| crystal | space group | method | mean atomic volume [Å3/atom] | experimental value |
|---|---|---|---|---|
| Ni2GdGe2 | I4/mmm | DFT (r2SCAN) | 16.1 | - |
| Ni2MgLa | Pmma | DFT (r2SCAN) | 19.4 | - |
| Ag5SiO4 | Pnnm | HSEsol | 13.8 | - |
| VNb2Se4 | C2/m | r²SCAN+rVV10 | 19.6 | - |
| Pd5TiSi | P4/mmm | DFT-PBEsol | 14.7 | - |
| NbCaO4 | P-1 | r²SCAN+rVV10 | 13.9 | - |
| CuVO4 | Imma | r²SCAN+U+rVV10 | 10.6 | - |
| BaPuO3 | Pm-3m | r²SCAN+rVV10 | 16.8 | BaPuO3 (Pnma): volume 16.84 Å³/atom (diffraction) |